Sc3ON2 [Immm], (150) facet; r²SCAN; surface energy γ 1.73 J m⁻²
Sb2Te3 [Pmma]; r2SCAN+rVV10; volume 33.5 Å³ per atom [expt.: Sb2Te3 (R-3m): volume = 31.97 Å³/atom (302 K, diffraction)]
FeSe2 [Pbca]; r2SCAN+rVV10; bulk elastic modulus 128 GPa [expt.: FeSe2 (marcasite type (ferroselite), Pnnm): bulk modulus = 114.1 GPa (single crystal, 298 K, third-order Birch-Murnaghan fit, pressure derivative fixed at 4.6, X-ray diffraction under pressure)]
Bi3OTe3 [P63/m], (0001) surface; r2SCAN+rVV10; surface energy γ 0.32 J m⁻²
Co4Pt5 [I4/mmm]; r²SCAN; net magnetic moment μ 1.12 μB/atom
WN [Pm-3m], (111) facet; r²SCAN; work function φ 5.13 eV [expt.: WN (phase not stated): work function = 5 eV]
CsCo24Ge26 [Pm]; r²SCAN; crystallographic density D_x 7.16 g/cm^3; decomposition energy (negative if stable) 100 meV per atom; cohesive energy (E_coh) 4.23 eV atom⁻¹; density of states at the Fermi level 0.13 per eV per atom
LaAl3C3 [P63mc], (0001) facet; r²SCAN (remark: may be polar); surface energy γ 1.60 J m⁻²
Hf10Ta6C15 [Im-3m]; GGA-PBEsol; crystallographic density D_x 13.58 g/cm^3; decomposition energy (negative if stable) 8 meV per atom; density of states at the Fermi level 0.21 per eV per atom
ZnInGaP4H4 [I-4]; HSE06; volume 17.8 Å³ per atom
Cu5CdV2O12 [Pn-3]; r²SCAN; bulk elastic modulus 208 GPa
PdSi9 [I-4m2]; r²SCAN; bulk elastic modulus 103 GPa
Tl2BaTe2 [R-3m]; optB86b-vdW; net magnetic moment μ 0.00 μB/atom
Hf16Zr7Ge8MoO64 [P-42m]; r²SCAN; crystallographic density D_x 8.30 g/cm^3; decomposition energy (negative if stable) 27 meV per atom; cohesive energy (E_coh) 6.97 eV atom⁻¹
Sr3SiO4S [Pnma]; r²SCAN; ΔE_f -2.95 eV atom⁻¹
Be4Sb5I [I-4]; r2SCAN+rVV10; bulk elastic modulus 49 GPa
Mg3W2Mo2N8H2 [P-3m1], (0001) facet; HSE06, as a correction to r2SCAN+rVV10; IP (HSE06, most stable facet) 1.59 eV; electron affinity (EA) from the HSE06 hybrid functional 0.65 eV
ordered Ga0.8Al0.2N [Cmc21]; r2SCAN+rVV10; shear elastic modulus 117 GPa; modulus of elasticity 294 GPa
Ta3MoNi2 [Fmm2]; r²SCAN; spin polarization P of the electric current (P < 0 for minority spin) 0.00 %; ω_p,min over all directions 3.06 eV; largest principal plasma frequency 3.69 eV; ρ_0λ 13.8 10⁻¹⁶ Ω m²; ρλ along the best axis 12.3 10⁻¹⁶ Ω m²; ρ × λ (worst-case axis) 15.4 10⁻¹⁶ Ω m²
Y6In3O2 [I4/mmm]; r2SCAN+rVV10; volume 24.3 Å³ per atom
PtTi13O28 [C2]; r2SCAN+U; crystallographic density D_x 4.34 g/cm^3; decomposition energy (negative if stable) 27 meV per atom
LiAc3GeTe3 [I4132]; HSE06; computed band gap 0.63 eV
ordered Ga0.5Al1.5O3 [Pmma]; HSE06; net magnetic moment μ 0.00 μB/atom
CoNiAlSi2 [P3m1]; HSE06; computed band gap 0.00 eV